First-principles data

According to revM06, SnTiSr2O6 (space group I4/m) has a volume of 12.6 Å^3/atom.

At the PBEsol level, PtPd5Fe2 (space group I4/mmm) shows a volume of 14.1 Å^3/atom.

In experiments on ZnEuSi (P63/mmc), the volume is 23.02 Å³/atom (diffraction). At the PBEsol+U level, ZnEuSi (space group P63/mmc) shows a volume of 22.1 Å^3/atom.

At the LDA level, NaTlTeBr4Cl2 (space group C2) (remark: doubtful: it relaxed to a cell whose proportions differ from the given one's by over 8%) shows a volume of 31.3 Å^3/atom.

According to PBEsol, ordered In0.5Al0.5P0.375As0.625 (space group Cm) has a volume of 24.3 Å^3/atom.

At the LDA level, stannite CdAg2GeSe4 shows a volume of 25.1 Å^3/atom.

According to HSE06, TiMoCN (space group P2/m) has a volume of 9.7 Å^3/atom.

In the lab, TaLaO4 (Cmc21) shows a volume of 13.70 Å³/atom (diffraction). At the PBEsol level, TaLaO4 (space group C2/m) shows a volume of 16.5 Å^3/atom.